Within PBE, strontium manganese trioxide (SrMnO3) (I4/mcm) (on the lattice of CaMnO3) is found to have a magnetic moment of 0.00 μB/atom.
Within PBEsol, Mn4CuLiS8 (F-43m) (on the lattice of LiCuTi4S8) is found to have a magnetic moment of 0.73 μB/atom.
cobalt difluoride (CoF2) (P4_2/mnm) was studied in r2SCAN+rVV10, where its magnetic moment equals 1.00 μB/atom.
NbTiO4 (I-4m2) (+1.2% biaxial strain in the (001) plane) was studied in RPBE, where its magnetic moment equals 0.11 μB/atom.
Within MS2, mu-Co7Nb6 (R-3m) is found to have a magnetic moment of 0.17 μB/atom.
Within WC, cubic perovskite KMnF3 (Pm-3m) is found to have a magnetic moment of 0.00 μB/atom.
Within MS2, AgNi3Nb2 (R-3m) is found to have a magnetic moment of 0.55 μB/atom.
A nanosheet of vanadium(IV) sulfide (VS2) (-2.4% biaxial strain in its plane) was studied in PBEsol (remark: doubtful), where its magnetic moment equals 0.00 μB/atom.
FeCo2NiB4 (Amm2) was studied in r2SCAN, where its magnetic moment equals 0.09 μB/atom.
Within PBEsol, Al2TiYO6 (R3) is found to have a magnetic moment of 0.10 μB/atom.
nickel dibromide (NiBr2) (R-3m) (+0.8% biaxial strain in the (0001) plane) was studied in LDA, where its magnetic moment equals 0.67 μB/atom.
Ni2ErSi2 (I4/mmm) (+3% biaxial strain in the (100) plane) was studied in PBEsol (remark: doubtful: the cells may be in different spin or electronic states, so their differences needn't come from the stated change), where its magnetic moment equals 0.52 μB/atom.
Cr2SSe (P3m1) (on the lattice of Mn2SSe) was studied in HSE06, where its magnetic moment equals 2.00 μB/atom.
Fe2PI (R-3m) was studied in LDA, where its magnetic moment equals 0.39 μB/atom.
Within r2SCAN, CeGd3O4 (Amm2) (at 10 GPa) is found to have a magnetic moment of 3.17 μB/atom.
Within PBEsol, MnCd3As2I2 (P3m1) (+1% uniaxial strain along [1-100]) is found to have a magnetic moment of 0.62 μB/atom.
Ni4LaGd (F-43m) was studied in PBEsol, where its magnetic moment equals 1.18 μB/atom.
monostrontium ruthenate (SrRuO3) (Imma) was studied in r2SCAN, where its magnetic moment equals 0.40 μB/atom. Measurements on SrRuO3 (orthorhombic perovskite, Pnma) find a saturation moment per atom of 0.28 μB.
MoWV2Te8 (P-6m2) was studied in PBE, where its magnetic moment equals 0.15 μB/atom.
Within PBEsol, InMn3C (Pm-3m) (spins ferromagnetic) is found to have a magnetic moment of 0.86 μB/atom.
Cr2YLaO6 (R3) (-1% uniaxial strain along [0001]) was studied in PBE, where its magnetic moment equals 0.00 μB/atom.
Within LDA, SnFe2PbO6 (Fm-3m) is found to have a magnetic moment of 0.69 μB/atom.
Zn3AuMn4 (P4/mmm) (-0.5% uniaxial strain along [100]) was studied in PBE, where its magnetic moment equals 1.74 μB/atom.
Within PBEsol, Ga3PbCo3Mn (R3) is found to have a magnetic moment of 0.63 μB/atom.
NiFe2 (P-3m1) (-3.6% biaxial strain in the (0001) plane, other dimensions held) was studied in PBE, where its magnetic moment equals 1.83 μB/atom.
ZnMnOS (P3m1) (-2.25% uniaxial strain along [0001]) was studied in PBE+U, where its magnetic moment equals 1.25 μB/atom.
Within r2SCAN, VRu2NbO8 (Pm) is found to have a magnetic moment of 0.11 μB/atom.
Within PBEsol, GaCoFeMn (F-43m) is found to have a magnetic moment of 0.76 μB/atom. Measurements on it find a saturation moment per atom of 0.8025 μB (5 K, SQUID magnetometry).
NiPd2CoFe2 (Amm2) (-1.5% uniaxial strain along [010]) was studied in PBE, where its magnetic moment equals 1.49 μB/atom.
Within PBE, V3MnAg2O8 (R3m) (remark: not the ground state) is found to have a magnetic moment of 0.57 μB/atom.
Within LDA, NiPt2Co (Pmmm) (-4.5% biaxial strain in the (001) plane) is found to have a magnetic moment of 0.63 μB/atom.
EuSiCO (P3m1) was studied in LDA, where its magnetic moment equals 1.53 μB/atom.